DFT results

| Crystal | Symmetry | Method | Remark | Heat of formation [eV atom⁻¹] | lab value |
|---|---|---|---|---|---|
| rutile-type chromium(IV) oxide | - | PBE | - | -1.92 | formation enthalpy = -582.8 kJ/mol (298 K) |
| monoclinic gallium scandium nitride Ga2ScN3 | No. 8 | MACE-MPA-0 (machine-learned potential) | - | -0.87 | - |
| orthorhombic Hf4N8Nb2TaV | No. 42 | LDA | doubtful: it includes the strain energy of another functional's geometry | -1.81 | - |
| indium(II) telluride-II | - | PBE | - | -0.30 | InTe (I4/mcm): formation enthalpy = -71.2 kJ/mol, or -0.369 eV/atom (298.15 K, direct synthesis in a calorimetric bomb) |
| rhombohedral CHfNZr | No. 160 | PBE | doubtful: it includes the strain energy of another functional's geometry | -1.45 | - |
| trigonal Bi2GeSb2Te7 | No. 156 | rev-vdW-DF2 | - | -0.16 | - |
| cubic S3SeZn4 | No. 215 | PBEsol+D3(BJ) | - | -0.71 | - |
| cubic Ge3Mg8Si | No. 221 | r2SCAN | - | -0.31 | - |